First-principles data

Task: estimate the HSE06 result for tetragonal CsBrCl (space group I4/mmm).
Answer: theoretical direct band gap 3.30 eV and theoretical band-gap energy (incl. SOC) 3.29 eV

Task: estimate the HSE06 result for monoclinic C13H20O5 (space group P21).
Answer: theoretical direct band gap 6.42 eV and theoretical band-gap energy (incl. SOC) 6.39 eV

Task: estimate the HSE06 result for rhombohedral Cs3Tb2Br9 (space group R-3c) (remark: 4f levels left out).
Answer: theoretical direct band gap 5.11 eV

Q: What does HSE06 give for Cs3LiMg2Br8 (space group P-3m1)?
A: The theoretical direct band gap is 5.52 eV and the theoretical band-gap energy (incl. SOC) is 5.43 eV.

Task: estimate the r2SCAN result for monoclinic K2ThMo3O12 (space group C2/c).
Answer: theoretical direct band gap 3.08 eV and theoretical band-gap energy (incl. SOC) 3.07 eV

Q: What does HSE06 give for monoclinic AgPd3F9 (space group C2/c)?
A: The theoretical direct band gap is 0.49 eV.

Task: estimate the HSE06 result for CrSn2O5 (space group P-1).
Answer: theoretical direct band gap 0.26 eV

Task: estimate the GW (G0W0@r2SCAN) result for monoclinic Bi7O5F11 (space group C2).
Answer: theoretical direct band gap 6.06 eV, Z factor at the valence band edge 0.78, quasiparticle weight at the conduction band minimum 0.84, theoretical band-gap energy (incl. SOC) 5.45 eV and theoretical minimum vertical band gap in the presence of SOC 5.49 eV
When it is measured, the band gap is 4.05 eV (UV-vis diffuse reflectance).

Task: estimate the HSE06 result for orthorhombic CaMg2CrN4 (space group Pmn21).
Answer: theoretical direct band gap 3.04 eV and theoretical band-gap energy (incl. SOC) 2.87 eV

Q: What does HSE06 give for cubic Ba2LuCrO6 (space group Fm-3m)?
A: The theoretical direct band gap is 1.81 eV.

Task: estimate the HSE06 result for monoclinic BiGeTe3 (space group C2/m).
Answer: theoretical direct band gap 0.20 eV and theoretical band-gap energy (incl. SOC) 0.00 eV

Q: What does HSE06 give for monoclinic Sr2SiTe2Se2 (space group P21/m)?
A: The theoretical direct band gap is 1.98 eV, the theoretical band-gap energy (incl. SOC) is 1.58 eV and the theoretical minimum vertical band gap in the presence of SOC is 1.89 eV.

Q: What does HSE06 give for rhombohedral ZnCrTi(PO4)3 (space group R3c)?
A: The theoretical direct band gap is 3.83 eV.

Task: estimate the HSE06 result for B4CO4 (space group I-4).
Answer: theoretical direct band gap 7.35 eV and theoretical band-gap energy (incl. SOC) 7.04 eV

Q: What does HSE06 give for AlS (space group P63/mmc)?
A: The theoretical direct band gap is 3.17 eV and the theoretical band-gap energy (incl. SOC) is 2.14 eV.

Task: estimate the HSE06 result for monoclinic Rb2HAsO4·2H2O (space group P21/c).
Answer: theoretical direct band gap 6.07 eV and theoretical band-gap energy (incl. SOC) 6.05 eV

Task: estimate the GW (G0W0@r2SCAN) result for chalcopyrite Ga0.5Al0.5As (space group I-42d).
Answer: theoretical direct band gap 2.35 eV, Z factor at the valence band edge 0.78, quasiparticle weight at the conduction band minimum 0.80, theoretical band-gap energy (incl. SOC) 2.22 eV and theoretical minimum vertical band gap in the presence of SOC 2.25 eV

Task: estimate the HSE06 result for cubic antiperovskite Sr3GeO.
Answer: theoretical direct band gap 0.24 eV, theoretical band-gap energy (incl. SOC) 0.18 eV and theoretical minimum vertical band gap in the presence of SOC 0.18 eV

Q: What does HSE06 give for Co2TeO3 (space group C2/c)?
A: The theoretical direct band gap is 1.33 eV and the theoretical band-gap energy (incl. SOC) is 1.18 eV.

Q: What does HSE06 give for NaU3O5S3 (space group P-62m)?
A: The theoretical direct band gap is 1.85 eV.

Q: What does r2SCAN+rVV10 give for monoclinic Rb2Tl3NpS6 (space group C2/m)?
A: The theoretical direct band gap is 0.75 eV and the theoretical band-gap energy (incl. SOC) is 0.54 eV.

Task: estimate the HSE06 result for K3NaMg2Cl8 (space group P-3m1).
Answer: theoretical direct band gap 6.29 eV and theoretical band-gap energy (incl. SOC) 6.28 eV

Task: estimate the HSE06 result for C6H8Br2HgN2 (space group P-1).
Answer: theoretical direct band gap 3.86 eV, theoretical band-gap energy (incl. SOC) 3.78 eV and theoretical minimum vertical band gap in the presence of SOC 3.83 eV

Q: What does HSE06 give for monoclinic FrCuAu2S2 (space group C2/m)?
A: The theoretical direct band gap is 2.60 eV, the theoretical band-gap energy (incl. SOC) is 1.99 eV and the theoretical minimum vertical band gap in the presence of SOC is 2.48 eV.